First-principles data

| compound | symmetry | system | experiment | method | atomic volume [Å³/atom] |
|---|---|---|---|---|---|
| Si3C | #156 | +1.6% biaxial strain in the (0001) plane | - | Tersoff (force field) | 15 |
| Ba2TiSnO6 | #123 | at 9 GPa | - | rigid-ion Morse (force field) | 13 |
| KNaMgF4 | #107 | -3.6% biaxial strain in the (001) plane | - | DFT-PBEsol | 13 |
| Pb2ZrTiO6 | Fm-3m | - | - | DFT-PBE | 13 |
| NiPt3Pd2Au2 | #42 | +1.5% biaxial strain in the (010) plane | - | DFT-PBE | 16 |
| In3AlN4 | #6 | -2% uniaxial strain along [100] | - | DFT-PBEsol | 14 |
| Ge2As2STe4 | #160 | +1% biaxial strain in the (0001) plane | - | DFT (LDA) | 26 |
| GaAlN2 | P3m1 | -1% uniaxial strain along [1-100] | - | LAK | 11 |
| cubic perovskite AlBiO3 | Pm-3m | at 10 GPa | - | AM05 | 10 |
| Mg6S3SeTe2 | #156 | - | - | PET-OMAD-S (machine-learned potential) | 26 |
| NbMoS3Se | P3m1 | at 2 GPa | - | PBE+D3(BJ) | 18 |
| trigonal Te | - | +1.5% biaxial strain in the (11-20) plane | unstrained Te (P3121): volume = 33.99 Å³/atom (diffraction) | PBE+D3(BJ) | 32 |
| CaFeGa | #164 | - | - | DFT-PBE | 21 |
| In2GaAl3N6 | #8 | -0.75% biaxial strain in the (001) plane | - | DFT-PBE | 12 |
| β-TaNO | #14 | -3% biaxial strain in the (001) plane | unstrained TaNO (P21/c): volume = 10.66 Å³/atom (diffraction) | PET-MAD-S 1.6 (machine-learned potential) | 10 |
| Zn3TlPAs2 | P-6m2 | +1% biaxial strain in the (0001) plane | - | optB88-vdW | 23 |
| CrAsO4F | #62 | - | - | PBE+U | 13 |
| rhombohedral Sb | - | +1.5% biaxial strain in the (11-20) plane | unstrained Sb (R-3m): volume = 30.20 Å³/atom (diffraction) | DFT-PBEsol | 30 |
| Li2SnMoO6 | #146 | - | - | PET-OMAD-S (machine-learned potential) | 10 |
| CoAgCu2 | #25 | -0.8% uniaxial strain along [001] | - | EAM (force field) | 13 |
| Ta2NbC3 | #187 | - | - | PET-MAD-S 1.6 (machine-learned potential) | 13 |
| CsCuCl3 | #20 | +1% biaxial strain in the (001) plane | unstrained CsCuCl3 (P6122): volume = 26.94 Å³/atom (diffraction) | SevenNet-0 (machine-learned potential) | 29 |
| Bi3MnWO9 | #4 | - | - | PBE+U | 14 |
| SnTiS2Se2 | #156 | -0.5% biaxial strain in the (0001) plane | - | DFT (LDA) | 21 |
| W3MoSe6Te2 | #6 | - | - | SevenNet-l3i5+D3(BJ) (machine-learned potential) | 21 |
| CdHgSeTe | #160 | -1% uniaxial strain along [0001] | - | DFT-PBEsol | 31 |
| WMoN2 | #25 | -0.5% biaxial strain in the (010) plane | - | DFT-PBE | 10 |
| SrRuO3 | #63 | - | SrRuO3 (Pnma): volume = 12.08 Å³/atom (diffraction) | MACE-MPA-0 (machine-learned potential) | 13 |
| Al4As3Sb | #8 | +1% biaxial strain in the (010) plane | - | DFT-PBE | 25 |
| BN | #42 | -3% uniaxial strain along [001] | unstrained BN (F-43m): volume = 5.91 Å³/atom (diffraction) | DFT (LDA) | 8 |
| MgYGaSnN4 | #6 | - | - | DFT-PBEsol | 14 |
| zinc-blende GaP | #216 | - | volume = 20.24 Å³/atom (diffraction) | SevenNet-l3i5 (machine-learned potential) | 21 |